We ran PBE+D3(BJ) on Al2B2N3As [R3m, rhombohedral] (under 3 GPa) and found that its lattice parameter along the a axis is 2.740 Å, its c is 36.52 Å, its theoretical density is 4.040 g/cc, its avg. NN distance rNN is 1.737 Å, its minimum distance from As to its nearest neighbors is 2.166 Å and its longest As–neighbour distance in the first coordination sphere is 2.166 Å.
We ran r2SCAN meta-GGA on BaSe3 [P-421m, tetragonal] (under biaxial strain of +0.75% in the (001) plane) and found that its lattice parameter along the a axis is 7.410 Å, its c is 4.260 Å, its theoretical density is 5.314 g/cc, its avg. NN distance rNN is 2.635 Å, its minimum distance from Ba to its nearest neighbors is 3.391 Å and its longest Ba–neighbour distance in the first coordination sphere is 4.260 Å. When unstrained BaSe3 (BaS3 type, P-421m) is measured, the density is 5.52 g/cm³ (X-ray powder diffraction). When unstrained BaSe3 (P-421m) is measured, a = 7.28, c = 4.25 Å (diffraction).
We ran DFT (PBE) on Fe2Co3Pt [Cmmm, orthorhombic] (under biaxial strain of -2% in the (001) plane) and found that its lattice parameter along the a axis is 4.086 Å, its lattice constant b is 12.13 Å, its c is 2.955 Å, its theoretical density is 10.96 g/cc, its avg. NN distance rNN is 2.456 Å and its minimum distance from Co to its nearest neighbors is 2.434 Å.
When ordered Sn0.5Ge0.5Te [C2/m, monoclinic] (under biaxial strain of +1.5% in the (100) plane) is calculated with r2SCAN meta-GGA, the lattice parameter along the a axis is 22.42 Å, the lattice constant b is 4.435 Å, the c is 7.770 Å, the theoretical density is 6.133 g/cc, the avg. NN distance rNN is 2.990 Å and the minimum distance from Sn to its nearest neighbors is 3.019 Å.
When Nb4AsP3 [C2] (-2.4% uniaxial strain along [010]) is calculated with DFT (PBE), the lattice parameter along the a axis is 4.809 Å, the lattice constant b is 11.23 Å, the c is 4.809 Å, the theoretical density is 6.901 g/cc, the avg. NN distance rNN is 2.539 Å and the minimum distance from P to its nearest neighbors is 2.517 Å.
When BaSrHgAs2 [P3m1, trigonal] is calculated with DFT (PBEsol), the lattice parameter along the a axis is 4.604 Å, the c is 8.108 Å, the theoretical density is 6.418 g/cc, the avg. NN distance rNN is 2.984 Å, the minimum distance from Sr to its nearest neighbors is 3.044 Å and the longest Sr–neighbour distance in the first coordination sphere is 3.625 Å.
We ran DFT (PBE) on a 2D form of VReSe2S2 and found that its lattice parameter along the a axis is 3.199 Å, its lattice constant b is 5.550 Å, its avg. NN distance rNN is 2.398 Å, its vertical distance between the top and bottom atoms is 3.375 Å, its minimum distance from S to its nearest neighbors is 2.341 Å and its longest S–neighbour distance in the first coordination sphere is 2.381 Å.
When InSc2N3 [Immm, orthorhombic] (under 6 GPa) is calculated with DFT (PBE), the lattice parameter along the a axis is 3.221 Å, the lattice constant b is 4.542 Å, the c is 9.587 Å, the theoretical density is 5.843 g/cc, the avg. NN distance rNN is 2.227 Å and the average of the 6 shortest interatomic distances from the In site is 2.312 Å.
We ran r2SCAN meta-GGA on Sc3Ga5BAl3N12 [P31m] and found that its lattice parameter along the a axis is 5.518 Å, its c is 10.31 Å, its theoretical density is 4.540 g/cc, its avg. NN distance rNN is 1.874 Å, its minimum distance from Ga to its nearest neighbors is 1.909 Å and its longest Ga–neighbour distance in the first coordination sphere is 2.048 Å.
We ran DFT (PBE) on MoO2Se [P4/mmm, tetragonal] (under 10 GPa) and found that its lattice parameter along the a axis is 3.720 Å, its c is 4.953 Å, its theoretical density is 5.013 g/cc, its avg. NN distance rNN is 2.014 Å, its minimum distance from Se to its nearest neighbors is 2.477 Å and its longest Se–neighbour distance in the first coordination sphere is 2.477 Å.
We ran DFT (PBEsol) on BaSnZr2O6 [P4/mmm, tetragonal] (under 2 GPa) and found that its lattice parameter along the a axis is 4.146 Å, its c is 8.286 Å, its theoretical density is 6.231 g/cc, its avg. NN distance rNN is 2.237 Å, its minimum distance from Ba to its nearest neighbors is 2.932 Å and its longest Ba–neighbour distance in the first coordination sphere is 2.944 Å.
We ran PBE+U on Ba2YVO6 [Fm-3m] and found that its lattice parameter along the a axis is 8.325 Å.
We ran r2SCAN meta-GGA on TaNb3C2N2 [I4/mmm] (-0.5% biaxial strain in the (001) plane) and found that its lattice parameter along the a axis is 4.417 Å, its c is 8.913 Å, its theoretical density is 9.774 g/cc, its avg. NN distance rNN is 2.206 Å, its minimum distance from Nb to its nearest neighbors is 2.208 Å and its longest Nb–neighbour distance in the first coordination sphere is 2.254 Å.
We ran DFT (PBEsol) on CdMnTe2 [Cm, monoclinic] and found that its lattice parameter along the a axis is 7.693 Å, its lattice constant b is 4.518 Å, its c is 7.732 Å, its theoretical density is 5.532 g/cc, its avg. NN distance rNN is 2.703 Å and its β (conventional cell) is 109.3 degrees.
We ran DFT (PBEsol) on PdAuBi8 [C222] (-1.5% uniaxial strain along [010]) and found that its lattice parameter along the a axis is 6.676 Å, its lattice constant b is 12.49 Å, its c is 6.744 Å, its theoretical density is 11.67 g/cc, its avg. NN distance rNN is 2.913 Å and its minimum distance from Bi to its nearest neighbors is 2.885 Å.
When CsHgBr3 [Pm-3m, cubic] (uniaxially strained by -3% along [111]) is calculated with r2SCAN meta-GGA, the lattice parameter along the a axis is 5.595 Å, the theoretical density is 5.439 g/cc, the avg. NN distance rNN is 3.019 Å, the minimum distance from Hg to its nearest neighbors is 2.798 Å, the longest Hg–neighbour distance in the first coordination sphere is 2.798 Å and the mean transverse normal strain is 1.094 %. Experiment gives unstrained CsHgBr3 (perovskite, Pm-3m) a = 5.77 Å.